| formula | symmetry | system | theory | remark | result | measured |
|---|---|---|---|---|---|---|
| wurtzite InSb | P63mc | (11-20) surface, 7.0 Å film | DFT-PBE | - | ionization potential (IP) 4.9 eV | InSb (F-43m): ionisation energy = 4.77 eV (photothreshold) |
| Tl3Al3Se5Te | Cm, No. 8 | - | PBE+D3(BJ) | - | bulk modulus B 25 GPa | - |
| wurtzite CdS(11-20) surface | P63mc, No. 186 | t_film = 6.2 Å | PBE0@PBE | - | ionization potential (IP) 7.1 eV | CdS (P63mc): ionisation energy = 7.26 eV (photoemission) |
| Sc4InN5 | R-3m, No. 166 | neutral missing N atom (v_N) (site 3 of 3), 30-site supercell | optB88-vdW | - | computed largest E_g near the Fermi energy 0.885 eV; computed E_gap (HOMO-LUMO) 0.000 eV | - |
| wurtzite AlAs | - | neutral As interstitial (As_i), 48-site supercell, μ_As at the As-rich limit | PBE+D3(BJ) | doubtful: it includes the strain energy of another functional's geometry | energy of formation 2.5 eV | - |
| rock-salt BaO | Fm-3m | (001) surface, 14.0 Å film | PET-MAD-S 1.6 (machine-learned potential) | - | surface energy 0.4 J m⁻² | - |
| Re2Ru3Pd3 | P-1, No. 2 | Au dopant on a Ru site (Au_Ru) (next to 5 Pd, 3 Re and 4 Ru), 1/12 substitution | PET-OMat-S (machine-learned potential) | - | energy of substitution 0.3 eV | - |
| VNbO4(100) surface | P-421m, No. 113 | t_film = 9.4 Å | DFT-PBE | - | workfunction 5.3 eV | - |